Simulation summary

Crystal  Space group  System  Functional  Remark  Result  measured
As1 Br1 Sn2  Pmn21  two-dimensional structure, thickness of 2 layers  rev-vdW-DF2  -  average nearest-neighbor distance 2.780 angstrom; z_max − z_min of the atomic positions 20.80 angstrom; average spacing between adjacent layers 11.54 angstrom  -
C1 N1 Zr2  R-3m  (11-20) slab, thickness t = 8.2 Å  PBEsol  -  WF 3.13 eV  -
Ge5 Si4 Sn3  P3m1  aluminum on the tin site (next to 3 Ge and 1 Si), 11.1% Al doping  r2SCAN  -  length of lattice vector a 4.066 angstrom; lattice parameter c 20.40 angstrom; ⟨d⟩ from the doped site to its 4 NNs 2.450 angstrom; change in average atomic volume -1.467 %  -
Sc1 Y1  P-6m2  -  PET-OMAD-S (machine-learned potential)  -  formation enthalpy 0.04 eV/atom  -
Al2 Ga1 In5 P6 Sb2  Pm  -  PBEsol  -  In–neighbour distance averaged over the 4 closest atoms 2.610 angstrom; Ga–neighbour distance averaged over the 4 closest atoms 2.488 angstrom  -
Co6 Ta1 Ti1  P4/mmm  hafnium on the tantalum site, 1 in every 4 substituted  PBE  -  electronic density of states near the Fermi level (within about 0.4 eV) 1.190 states/eV per atom  -
Ga1 Ni2 Zn1  P4/mmm  (110) slab, thickness t = 4.0 Å  PBEsol  -  electronic density of states near the Fermi level (within about 0.2 eV) 0.685 states/eV per atom  -
Sb3 Sc1 Se2 Te4  -  neutral tellurium-on-selenium antisite (3-fold site) in a sheet, 20-atom supercell  PBE  -  z_max − z_min of the atomic positions 7.331 angstrom; average displacement of first-nearest-neighbor atoms away from the defect site 0.112 angstrom; largest displacement magnitude among host-lattice atoms 0.180 angstrom  -
Mg1 O6 Zn5  Cm  -  PW91  -  calculated largest energy gap near the Fermi level 1.334 eV; calculated energy gap between occupied and unoccupied states 1.334 eV  -
zinc selenide  -  (110) slab, thickness t = 4.0 Å  PBEsol  -  surface energy σ 0.35 J/m²  surface energy = 0.6 J/m² ((110) face, fracture energy, fracture experiments)
Ga1 Mn3  P63/mmc  (0001) slab, thickness t = 6.1 Å  LDA  -  WF 5.11 eV  -
β-silicon nitride  -  -  WC  doubtful: it includes the strain energy of another functional's geometry  formation enthalpy -1.23 eV/atom  formation enthalpy = -828 kJ/mol (powder, 298.15 K, fluorine combustion calorimetry)
ZrCo6Si6  P6/mmm  -  r2SCAN+rVV10  doubtful: the average over energy may be far from the value at the Fermi level itself, and can even change the other way  electronic density of states near the Fermi level (within about 0.4 eV) 0.509 states/eV per atom  -
Hf7ZrC8  C2/m  -  PBE  -  length of lattice vector a 10.41 angstrom; cell parameter along the b axis 4.655 angstrom; lattice parameter c 9.311 angstrom; β (conventional cell) 116.6 degrees  -
Ru1 Ti1  Pm-3m  -  PBEsol  -  electronic density of states near the Fermi level (within about 0.2 eV) 0.253 states/eV per atom; average vF 7.514 10⁵ m/s  -
Fe4CoNi3  Cmmm  -  EAM (force field)  -  modulus of rigidity (Hill average) 49.63 GPa; Young's modulus (Voigt–Reuss–Hill average) 133.1 GPa; Poisson's ratio νH in the Hill approximation 0.341  -
Hf2TiVO8  Pm  neutral O vacancy (site 6 of 8), 24-atom cell, from the pure elements  PBEsol  -  formation enthalpy 6.29 eV  -
BPS4  I222  neutral P vacancy, under +2.4% of biaxial strain in the (001) plane, 36-atom cell, from the pure elements  r2SCAN+D3(BJ)  doubtful: it includes the strain energy of another functional's geometry  formation enthalpy 2.93 eV  -
Mn3Sn  P63/mmc  -  PBEsol  -  net spin moment 1.26 μ_B/atom  -
platinum  -  (001) slab, thickness t = 3.9 Å  EAM (force field)  -  surface energy σ 1.59 J/m²  Pt (Fm-3m): mean surface energy = 2.28 J/m² (solid at melting point)
Ge1 Sb2 Se1 Te3  R3m  ε_biaxial = -1.5%, strain plane (0001) in the ordered-cell basis  rVV10  -  calculated energy gap between occupied and unoccupied states 0.134 eV  -
MgCd2Zn2Te5  Imm2  (010) surface, 6.7 Å film  SevenNet-l3i5 (machine-learned potential)  -  surface energy σ 0.23 J/m²  -
geversite (platinum diantimonide)  -  gallium on the platinum site, 1 in every 8 substituted  PBE  -  substitution energy 1.84 eV  -
Mn1 O4 V1  Cmmm  neutral manganese vacancy, 24-atom supercell  HSE06  -  cell spin magnetic moment 9 μB; maximum site-projected spin moment 2.537 μB  -